1. intermetallic Ta3Nb3W4Mo4 in Amm2, orthorhombic, Amm2-type order, 33% pairs of dissimilar atoms: PET-OMat-S (machine-learned potential) total-energy difference E − E(ordered Cmmm) -1.724 meV/atom
2. uranium gold silicide UAu2Si2 in P4/nmm, tetragonal: PBEsol+SOC (remark: not the ground state) DOS within ~0.2 eV of E_F 1.486 states/eV per atom, largest single-site spin moment (m_max) 1.985 μ_B, magnitude of the largest atomic orbital magnetic moment 3.035 μ_B; vs observed: UAu2Si2 (tetragonal ThCr2Si2 type, I4/mmm): ordered moment 0.9 μB (single crystal, for U, 2 K, single-crystal neutron diffraction with bulk magnetization)
3. intermetallic Ti2NiCd5 in I4/mmm, tetragonal: hybrid DFT (HSE06) (remark: without LO-TO splitting) ω_max(Γ) 234 1/cm
4. L12 Pd3Au in Pm-3m: MACE-MPA-0 (machine-learned potential) ΔE_f -0.05 eV per atom
5. intermetallic LiMnAu2 in Fm-3m, cubic, FM configuration: WC net spin moment 1.07 μ_B/atom
6. B8 barium oxide: DFT (PBEsol) calculated direct band gap 2.441 eV; vs observed: BaO (NaCl type, Fm-3m): smallest direct gap 3.98 eV (single crystal, 2 K, direct gap at X point)
7. CdZrN2 in P3m1: DFT (r2SCAN) ΔE_f -0.93 eV per atom
8. intermetallic FeCo3 in Pmmn, orthorhombic, external pressure of 5 GPa: DFT (PBEsol) a 3.918 Å, b-axis lattice constant 4.848 Å, length of lattice vector c 8.448 Å, ρ_calc 9.631 g/cm³, mean nearest-neighbor separation 2.404 Å, shortest bond length from Co to its first coordination sphere 2.403 Å
9. Mg2CdZnTe4 in Cm: vdW-DF-cx ΔE_f -0.57 eV per atom
10. intermetallic V4Co4Zn3Cu in I4mm, tetragonal: DFT (PBEsol) volume per atom 11.8 Å³ per atom
11. cesium sodium tantalum selenide CsNa2TaSe4 in I-42m, tetragonal: AK13 average electron effective mass 1.62 mₑ
12. Zn2Ni4RhCoC2 in I4/mmm, tetragonal: DFT (PBEsol) DOS within ~0.2 eV of E_F 0.714 states/eV per atom, Voigt–Reuss–Hill shear modulus 88.18 GPa, Young's modulus E in the Hill approximation 234.5 GPa, single-crystal elastic constant C11 325.1 GPa, single-crystal elastic constant C12 211.3 GPa, single-crystal elastic constant C13 132.1 GPa
13. LaFeO3 in Imma, +1.6% biaxial strain in the (001) plane, other dimensions held: DFT (r2SCAN) mean nearest-neighbor separation 2.102 Å, shortest bond length from La to its first coordination sphere 2.372 Å, distance from lanthanum to the furthest atom in its first coordination sphere 3.236 Å
14. K5AgO2Te in P4/mmm: HISS volume per atom 29.8 Å³ per atom
15. barium gold germanide BaAuGe3 in I4mm, tetragonal: DFT (r2SCAN) ρ_calc 8.078 g/cm³, mean nearest-neighbor separation 2.792 Å, a 4.689 Å, length of lattice vector c 10.33 Å, average Au-site bond length (5 nearest neighbors) 2.626 Å
16. intermetallic TaCu2Al in P63/mmc, hexagonal: PET-OMat-S (machine-learned potential) bulk elastic modulus 160 GPa
17. barium scandium gallium oxide Ba2Sc3GaO8 in P3, trigonal: DFT (PBEsol) (remark: doubtful) hole eff. mass (directional harmonic avg.) 2.797 mₑ
18. MnFe6Al5 in Cmmm, -1% biaxial strain in the (001) plane: DFT (PBEsol) a 3.960 Å, b-axis lattice constant 11.88 Å, length of lattice vector c 5.707 Å, ρ_calc 6.496 g/cm³, mean nearest-neighbor separation 2.420 Å, shortest bond length from Mn to its first coordination sphere 2.412 Å
19. SnIBr2 in C2/m, monoclinic, -2% (001) biaxial strain: mBEEF calculated direct band gap 2.509 eV
20. copper indium chloride CuInCl4 in C2/m, monoclinic: r2SCAN+D3(BJ) calculated direct band gap 0.944 eV
21. intermetallic Ir4NiCu5 in P3m1, trigonal: MACE-MPA-0 (machine-learned potential) single-crystal elastic constant C44 62.58 GPa, polycrystalline Poisson's ratio ν (Hill average) 0.327, polycrystalline longitudinal sound velocity 4.773 km/s, polycrystalline transverse sound velocity 2.421 km/s, θ_D from elastic constants 342.6 K
22. Na2Pt3O4 in Immm: MACE-MPA-0 (machine-learned potential) volume per atom 12.8 Å³ per atom
23. intermetallic La4Zn4Al3In in Pm, monoclinic, ε_[100] = -0.75%, uniaxial: DFT (r2SCAN) a 7.693 Å, b-axis lattice constant 4.702 Å, length of lattice vector c 7.830 Å, ρ_calc 5.939 g/cm³, mean nearest-neighbor separation 2.846 Å, shortest bond length from In to its first coordination sphere 2.740 Å
24. strontium zirconium platinum antimonide Sr2ZrPt3Sb4 in P-4m2, tetragonal, -2.4% (001) biaxial strain: TM volume per atom 23.3 Å³ per atom
25. Ti4HfC4P in I4/mmm, tetragonal: DFT (PBEsol) volume per atom 11.7 Å³ per atom
26. C6H14N4O4S2 in P-1, triclinic: evGW0@r2SCAN calculated band gap E_g 6.22 eV
27. HfSiC2 in P63mc, hexagonal: PET-OMat-S (machine-learned potential) ΔE_f -0.03 eV per atom
28. Bi2Sb4SeTe8 in Cm, monoclinic, +3.6% (001) biaxial strain: rev-vdW-DF2 volume per atom 33.8 Å³ per atom
29. intermetallic Ir3PtCu in R3m, rhombohedral, external pressure of 2.5 GPa: DFT (r2SCAN) volume per atom 14.0 Å³ per atom
30. C6H18Si2S in C2/c, monoclinic: r2SCAN+D3(BJ) calculated band gap E_g 5.21 eV
31. RbKCu4Cl4I2 in Pm: hybrid DFT (HSE06) volume per atom 28.2 Å³ per atom
32. Mn6Te5S in R32: SevenNet-0 (machine-learned potential) (remark: not the ground state) bulk elastic modulus 42 GPa